Calculated properties

Measurements on GaNi (Pm-3m) find a volume of 12.02 Å³/atom (diffraction).
Task: estimate the r2SCANh result for B2 GaNi.
Answer: volume 11.8 A^3/atom

Q: What does r²SCAN give for Ba2InSe5Y (#36)?
A: The formation energy is -1.92 eV per atom.

In the lab, EuWO4 (I41/a) shows a = 5.411, c = 11.936 Å (scheelite type).
Q: What does PBE0 give for europium(II) tungstate (#88)?
A: The unit cell dimension a is 5.443 Å and the length of lattice vector c is 11.970 Å.

Q: What does revPBE give for scheelite SrWO4 (I41/a) (remark: the highest polar mode's)?
A: The zone-center transverse-optic mode frequency ωTO is 774 cm-1.

Q: What does r2SCAN+D4 give for orthorhombic Ruddlesden–Popper La-4310 (#64)?
A: The μ_spin(Ni) is 1.29 Bohr magnetons.

As measured, MnMoO4 (C2/m) has a volume of 14.23 Å³/atom (diffraction).
Q: What does r²SCAN give for α-manganese(II) molybdate?
A: The volume is 14.1 A^3/atom.

As measured, BP (F-43m) has a highest zone-centre phonon of 794 cm⁻¹ (zinc blende, 300 K, Raman scattering).
Q: What does PBE+D3 give for zinc-blende BP (F-43m) (remark: without LO-TO splitting)?
A: The highest Γ-point phonon frequency is 822 cm-1.

Q: What does B3LYP give for KP3Si2 (#15)?
A: The calculated Eg (direct) is 2.33 eV.

Q: What does HSE06+D3 give for cobalt gallate (#74)?
A: The formation energy is -1.89 eV per atom.

Task: estimate the r2SCANh result for yttrium platinum antimonide (#216).
Answer: formation energy -1.44 eV per atom

Q: What does r2SCAN+D3 give for tetragonal FeTe (P4/nmm) (remark: D3 may have made this false)?
A: The calculated Eg (direct) is 0.51 eV.

Experiment gives NiS (P63/mmc) a volume of 13.71 Å³/atom (300 K, diffraction).
Q: What does BEEF-vdW give for alpha-nickel sulphide?
A: The volume is 14.0 A^3/atom.

Q: What does r2SCAN+D4 give for Ti2InC (P63/mmc) (remark: the same as without the splitting, since it is a metal in r²SCAN+D4)?
A: The NAC-corrected ω_max at Γ is 637 cm-1.

Task: estimate the mTASK result for Se4Sn2Sr (#43) (structure relaxed with r2SCAN+rVV10) (remark: it relaxed far from the starting structure).
Answer: calculated Eg (direct) 2.06 eV

Experimentally, BaMn2P2 (I4/mmm) has a volume of 21.29 Å³/atom (diffraction).
Q: What does rev-vdW-DF2 give for BaMn2P2 (I4/mmm)?
A: The volume is 18.2 A^3/atom.

Q: What does HSE06+D3 give for 1T-titanium disulphide?
A: The calculated Eg (direct) is 1.07 eV.

Experiment gives Ca5(PO4)3F (P63/m) a = 9.37, c = 6.88 Å (apatite).
Task: estimate the MS2 result for Ca5(PO4)3F (P63/m).
Answer: unit cell dimension a 9.365 Å and length of lattice vector c 6.875 Å

Experimentally, CrC6O6 (Pnma) has a = 11.769, b = 11.092, c = 6.332 Å (diffraction, on the paper's own axes).
Task: estimate the SCAN result for chromium carbonyl (#62).
Answer: unit cell dimension a 11.512 Å, b-axis lattice constant 10.942 Å and length of lattice vector c 6.215 Å

Experimentally, MnWO4 (P2/c) has a formation enthalpy of -315.52 kcal/mol (298 K, derived using literature thermochemical data, hydrogen reduction equilibrium).
Q: What does PBE+U give for manganese tungsten oxide (#13)?
A: The formation energy is -2.25 eV per atom.

Task: estimate the r2SCAN+rVV10 result for Au2Hf (#139).
Answer: formation energy -0.61 eV per atom

Experimentally, PbTe (Fm-3m) has a formation enthalpy of -70.8 kJ/mol (altaite, 298.15 K).
Task: estimate the HSE result for rock-salt lead monotelluride (#225).
Answer: formation energy -0.48 eV per atom

Experiment gives Ni3Sn4 (C2/m) a volume of 17.86 Å³/atom (diffraction).
Task: estimate the LDA result for Ni3Sn4 (#12).
Answer: volume 17.0 A^3/atom

Q: What does r²SCAN give for B6Ba2H4O13 (#4)?
A: The formation energy is -2.44 eV per atom.

Q: What does BLYP give for Co2TiSi (Fm-3m)?
A: The μ_spin(Co) is 1.02 Bohr magnetons and the μ_spin(Ti) is 0.00 Bohr magnetons.